{"compound": "InGaAl2BAs5", "space_group": "Cm", "method": "mBJ", "hole mass (harmonic mean over directions) [m_e]": 0.387}
{"compound": "Co3Si", "space_group": "P63/mmc", "system": "uniaxial strain ε = -3% along [1-100]", "method": "DFT (PBEsol)", "density of states within about 0.2 eV of the Fermi level [states/eV per atom]": 1.117, "energy relative to the unstrained cell [meV/atom]": 11.47, "uniaxial stress, positive in tension [GPa]": -12.28}
{"compound": "PdSiSe3", "space_group": "C2/m", "system": "uniaxial strain ε = -1% along [100]", "method": "rev-vdW-DF2", "hole mass (harmonic mean over directions) [m_e]": 1.427, "energy relative to the unstrained cell [meV/atom]": 0.210, "uniaxial stress, positive in tension [GPa]": -0.252}
{"compound": "WSnS4", "space_group": "Pmmn", "method": "DFT-LDA", "remark": "doubtful: it relaxed to a cell whose proportions differ from the given one's by over 8%", "energy of formation [eV per atom]": -0.61}
{"compound": "Pb3F4Br2", "space_group": "P-3m1", "method": "DFT-LDA", "elastic constant C13 [GPa]": 35.36, "elastic constant C33 [GPa]": 58.54, "elastic constant C44 [GPa]": 14.88, "Poisson's ratio (Hill average)": 0.359}
{"compound": "Sr2UPbO6", "space_group": "Fm-3m", "method": "SevenNet-l3i5 (machine-learned potential)", "remark": "without LO-TO splitting", "top optical phonon [cm⁻¹]": 707}
{"compound": "CdZrO3", "space_group": "Pnma", "method": "MACE-MPA-0 (machine-learned potential)", "energy of formation [eV per atom]": -2.54}
{"compound": "Pb3Zn2S5", "space_group": "I4/mmm", "method": "HISS+SOC", "computed smallest direct gap [eV]": 0.697, "hole mass (harmonic mean over directions) [m_e]": 0.290}
{"compound": "UMo2", "space_group": "Cmcm", "method": "r2SCAN meta-GGA", "volume [Å³ per atom]": 18.3}
{"compound": "SeTe", "space_group": "C2/m", "method": "MN12-SX", "density of states within about 0.2 eV of the Fermi level [states/eV per atom]": 0.217, "mean Fermi velocity [10⁵ m/s]": 8.848}
{"compound": "Nb2V3Mo", "space_group": "R-3m", "method": "DFT (PBEsol)", "computed band gap [eV]": 0.00}
{"compound": "Pb2Cd3S3Se2", "space_group": "R3m", "method": "DFT (PBEsol)", "remark": "doubtful", "hole mass (harmonic mean over directions) [m_e]": 0.370}
{"compound": "AsFBr2", "space_group": "Cm", "method": "rev-vdW-DF2", "volume [Å³ per atom]": 27.4}
{"compound": "Mn3N", "space_group": "P6322", "system": "(10-10) biaxial strain, ε = -0.8%", "method": "r2SCAN meta-GGA", "net moment [μB per atom]": 2.30}
{"compound": "GeSnSTe", "space_group": "I-4m2", "method": "PET-OMat-S (machine-learned potential)", "volume [Å³ per atom]": 26.6}
{"compound": "Mg4IrNiIn2", "space_group": "P-6m2", "method": "DFT (PBEsol)", "lowest optical phonon at the zone centre (negative if imaginary) [cm⁻¹]": 65.49}
{"compound": "La3In4Ge2", "space_group": "C2/m", "method": "r2SCAN meta-GGA", "density of states within about 0.2 eV of the Fermi level [states/eV per atom]": 0.357}
{"compound": "Hf5CrN6", "space_group": "C2/m", "method": "DFT (PBEsol)", "remark": "not the ground state", "bulk modulus [GPa]": 275}
{"compound": "Bi2S3", "space_group": "Pccn", "experiment": "Bi2S3 (Pnma): volume 25.36 Å³/atom (diffraction)", "method": "r2SCAN meta-GGA", "volume [Å³ per atom]": 29.3}
{"compound": "Mn2SnPb3", "space_group": "Fmm2", "system": "+2.4% biaxial strain in the (001) plane", "method": "r2SCAN meta-GGA", "net moment [μB per atom]": 1.24}
{"compound": "MgInSnSb", "space_group": "P4mm", "system": "same cell size and shape as MgInSnBi", "method": "HSE06 hybrid DFT", "mean Fermi velocity [10⁵ m/s]": 9.857}
{"compound": "RuIr8", "space_group": "I4/mmm", "system": "uniaxial strain ε = +3% along [100]", "method": "vdW-DF2", "density of states within about 0.2 eV of the Fermi level [states/eV per atom]": 0.903}
{"compound": "SrGeF6", "space_group": "Fm-3m", "method": "PBEsol+D3(BJ)-ATM", "energy of formation [eV per atom]": -3.08}
{"compound": "In5Ga3Te8", "space_group": "Pm", "system": "+0.5% biaxial strain in the (001) plane", "method": "DFT-LDA", "computed band gap [eV]": 0.00}